Simulation summary

Formula	Symmetry	experimental value	Method	Volume [Å³/atom]
orthorhombic Li2MnGeO4	Pmn21	-	r2SCAN+U	11
tetragonal Li2PdF6	P42/mnm	Li2PdF6 (P21/c): volume 10.73 Å³/atom (diffraction)	r2SCAN0	10
hexagonal Sb2Si3O9	P63/m	-	HSE06+D3	13
trigonal TlTiSbO6	P312	-	r²SCAN	12
pyrite-type MgSe2	-	-	r2SCAN+rVV10	22
orthorhombic La5P4Te	Immm	-	r2SCAN+rVV10	29
monoclinic Zr2NiAs	P21/m	-	r²SCAN	18
VFeAs2	P21/m	-	r²SCAN	15